MACE-MPA-0 (machine-learned potential) gives Pb2AlTaO6 (space group Fm-3m) an incompressibility of 166 GPa.

DFT-PBE predicts that half-Heusler TiNiSn has a unit cell dimension a of 5.949 Å, a ρ of 7.108 g/cm3, a mean NN distance of 2.576 Å, a shortest Ni nearest-neighbour distance of 2.576 Å and a longest Ni bond length in the first coordination shell of 2.576 Å. Measurements on TiNiSn (F-43m) find a = 5.927 Å (MgAgAs type (half-Heusler)) and a density of 7.14 g/cm³ (AgAsMg type, powder, X-ray density).

GFN1-xTB (tight binding) predicts that NbMo2S3Se3 (space group P3m1) ((0001)-plane biaxial strain: +1.5%) (remark: doubtful: it relaxed to a cell whose proportions differ from the given one's by over 8%) has a mean density of states in a window of roughly ±0.2 eV centred on EF of 0.578 states/eV per atom, a strain energy Es of 4.044 meV atom⁻¹ and a half-trace of the in-plane stress tensor (compression negative) of 2.255 GPa.

DFT-PBE predicts that SnSi4C5 (space group P3m1) (strained +1.12% in shear between [1-100] and [11-20]) (remark: doubtful) has an electron effective mass of 0.34 m_0.

DFT-PBEsol predicts that wurtzite InP (space group P63mc) (+1.6% uniaxial strain along [1-100], other dimensions held) has a mean NN distance of 2.556 Å, a shortest P nearest-neighbour distance of 2.556 Å and a longest P bond length in the first coordination shell of 2.563 Å.

DFT-PBE gives Mg3HgO4 (space group P2/m) a Debye temperature ΘD from the average sound velocity of 448.3 K.

DFT-r2SCAN predicts that Ba2SrTi3O9 (space group Cmmm) (16 GPa) has a longest Ti bond length in the first coordination shell of 1.955 Å and a relative change in volume ΔV/V0 of -7.164 %.

DFT-PBE gives ZrOHCl (space group Pmm2) (-1.6% biaxial strain in the (001) plane) (remark: doubtful) a shortest O nearest-neighbour distance of 0.992 Å and a longest O bond length in the first coordination shell of 0.992 Å.

PET-OMat-S (machine-learned potential) predicts that tetragonal BaO2 has an atomic volume of 17.3 Å³ per atom. Experimentally, BaO2 (I4/mmm) has a volume of 16.33 Å³/atom (diffraction).

DFT-HSE06 predicts that HfZrTi2O8 (space group P422) has a theoretical VBM–CBM gap of 4.61 eV.

MACE-MPA-0 (machine-learned potential) predicts that Y2InGa5 (space group I4/mmm) (fixed Y2Al5In cell) has a Hill shear modulus of 39.43 GPa, an E_VRH of 98.62 GPa, a C11 of 127.2 GPa, a C12 of 27.23 GPa, a C13 of 44.06 GPa and a C33 of 107.8 GPa.

HSE06@PBE gives Mg2ZrO4 (space group Imma) (+3% strain applied along the [010] axis) a theoretical lowest direct band-gap energy E_dir of 6.005 eV.

DFT (LDA) predicts that Cd5Se4Te (space group I-4m2) has a Debye temperature ΘD from the average sound velocity of 165.1 K.

DFT (LDA) predicts that PbGeCSi (space group P3m1) (3 GPa) has a mean density of states in a window of roughly ±0.4 eV centred on EF of 0.211 states/eV per atom.

MACE-MPA-0 (machine-learned potential) gives Hf2ZrTiO8 (space group I-42m) ((001) in-plane biaxial strain of +3%, no out-of-plane cell relaxation) a strain energy Es of 33.71 meV atom⁻¹ and a half-trace of the in-plane stress tensor (compression negative) of 15.16 GPa.

DFT-r2SCAN predicts that Ca2Mn2CuO5 (space group Cmmm) has a magnetic moment per atom of 0.00 μ_B/atom.